{"formula": "ordered MgS0.5Se0.5", "sg": "P-4m2", "case": "under biaxial strain of -2% in the (001) plane", "xc": "GW (G0W0 from LDA)", "calculated smallest direct gap [eV]": 4.061}
{"formula": "Se3MoO12", "sg": "P4", "xc": "PBE", "remark": "doubtful: the gap is so narrow that the bands may be crossed or inverted", "calculated smallest direct gap [eV]": 0.117}
{"formula": "AlBN2", "sg": "P-6m2", "case": "at 2 GPa", "xc": "GW (G0W0 from PBEsol)", "calculated smallest direct gap [eV]": 3.641}
{"formula": "TaLaO4", "sg": "P-4m2", "xc": "PBEsol", "calculated smallest direct gap [eV]": 2.638}
{"formula": "CdZn2S2Se", "sg": "I-4m2", "case": "+1% uniaxial strain along [100]", "xc": "HSE06", "calculated smallest direct gap [eV]": 2.470}
{"formula": "Cd2MgS3", "sg": "Immm", "xc": "PBEsol", "calculated smallest direct gap [eV]": 0.643}
{"formula": "Al2Se2ClBr", "sg": "Pmm2", "case": "-2.4% biaxial strain in the (001) plane", "xc": "PBE0", "calculated smallest direct gap [eV]": 2.861}
{"formula": "W2InLiO8", "sg": "C2/c", "xc": "r2SCAN", "calculated smallest direct gap [eV]": 3.514}
{"formula": "ordered Na0.25Rb0.75H", "sg": "Pmmm", "case": "+1% strain along the [010] axis, no transverse cell relaxation", "xc": "r2SCAN", "calculated smallest direct gap [eV]": 2.832}
{"formula": "wurtzite AlAs", "sg": "P63mc", "case": "on the lattice of GaAs", "xc": "PBEsol0", "calculated smallest direct gap [eV]": 3.220, "measured": "unstrained AlAs (zincblende, F-43m): smallest direct gap 3.14 eV (300 K, transmission)"}
{"formula": "ordered GeS0.5Te0.5", "sg": "Pm", "case": "under biaxial strain of +0.8% in the (100) plane", "xc": "LDA (VWN)", "calculated smallest direct gap [eV]": 0.387}
{"formula": "α-NaOH", "sg": "Cmcm", "case": "ε_[100] = -1.5%, uniaxial", "xc": "LAK", "calculated smallest direct gap [eV]": 3.729}
{"formula": "TiCl4", "sg": "P2/c", "case": "under biaxial strain of -0.8% in the (001) plane", "xc": "LDA", "calculated smallest direct gap [eV]": 2.331}
{"formula": "MoHfGaAlO8", "sg": "Cm", "case": "under biaxial strain of +1.2% in the (010) plane", "xc": "HSE06@PBE", "calculated smallest direct gap [eV]": 3.792}
{"formula": "GaIn2P3", "sg": "P3m1", "xc": "HSE06@PBE", "calculated smallest direct gap [eV]": 1.287}
{"formula": "In2GeSiO7", "sg": "Cm", "xc": "PBE", "calculated smallest direct gap [eV]": 2.582}
{"formula": "ordered Sn0.1Si0.4Ge0.5", "sg": "Cm", "xc": "GLLB-SC", "calculated smallest direct gap [eV]": 0.865}
{"formula": "WMoSe4", "sg": "P-3m1", "case": "+3% biaxial strain in the (0001) plane", "xc": "PBE0@PBE", "calculated smallest direct gap [eV]": 2.304, "measured": "unstrained WMoSe4 (alloy, P63/mmc): smallest direct gap 1.56 eV (optical absorption at room temperature)"}
{"formula": "ordered Ga0.875Al0.125As", "sg": "P-4m2", "xc": "PBE+D3", "calculated smallest direct gap [eV]": 0.623}
{"formula": "HgZn3Se4", "sg": "P3m1", "case": "on the lattice of HgZn3S4", "xc": "PBE", "calculated smallest direct gap [eV]": 0.716}
{"formula": "stishovite (SiO2)", "sg": "P4_2/mnm", "xc": "PW91", "calculated smallest direct gap [eV]": 5.064, "measured": "optical gap 8.75 eV (single crystal, 290 K, optical absorption threshold)"}
{"formula": "MgZnO2", "sg": "P3m1", "case": "+3% biaxial strain in the (0001) plane", "xc": "GW (G0W0 from PBE)", "calculated smallest direct gap [eV]": 3.385, "measured": "MgZnO2 (alloy, P63mc): band gap 4.5 eV (film)"}
{"formula": "W4S3Se5", "sg": "Cm", "case": "Cm order with 55% unlike pairs", "xc": "r2SCAN+D3(BJ)", "calculated smallest direct gap [eV]": 1.528}
{"formula": "GeTe", "sg": "P6_3mc", "xc": "r2SCAN", "calculated smallest direct gap [eV]": 0.997}
{"formula": "Ba2CsAsBr2", "sg": "P-6m2", "xc": "HSE06", "calculated smallest direct gap [eV]": 1.518}
{"formula": "SrPbZr2O6", "sg": "Pmm2", "case": "+1.6% biaxial strain in the (010) plane", "xc": "HSE06", "calculated smallest direct gap [eV]": 4.905}
{"formula": "Ge2BiAsTe5", "sg": "P3m1", "xc": "rev-vdW-DF2", "calculated smallest direct gap [eV]": 0.369}
{"formula": "Mg2PCl", "sg": "R3m", "case": "under biaxial strain of +2.4% in the (0001) plane", "xc": "HSE06@PBE", "calculated smallest direct gap [eV]": 1.034}
{"formula": "ordered Mg0.5Zn0.5SnO3", "sg": "R3", "case": "under biaxial strain of -2.4% in the (0001) plane", "xc": "PBEsol", "calculated smallest direct gap [eV]": 2.186}
{"formula": "CrMgO4", "sg": "Cmcm", "xc": "LAK", "calculated smallest direct gap [eV]": 2.276}
{"formula": "ordered Cd0.5Zn0.5O", "sg": "P3m1", "case": "pressurized to 20 GPa", "xc": "PBEsol", "remark": "doubtful: the gap is so narrow that the bands may be crossed or inverted", "calculated smallest direct gap [eV]": 0.016}
{"formula": "spinel ZnIn2O4", "sg": "Fd-3m", "case": "+1% uniaxial strain along [110]", "xc": "PBEsol", "calculated smallest direct gap [eV]": 1.228}